DFT results

Compound	Theory	Volume [Å³ per atom]	measured
face-centered cubic Pt	DFT (PBE)	16	volume 15.08 Å³/atom (diffraction)